Calculations on YGa₂ (No. 191) with DFT-r2SCAN yield an atomic volume of 20.8 Å^3/atom. When it is measured, the volume is 21.05 Å³/atom (diffraction).

Calculations on chalcanthite (CuSO₄·5H₂O) with revTPSS yield an atomic volume of 9.0 Å^3/atom. Experimentally, it has a volume of 8.72 Å³/atom (diffraction).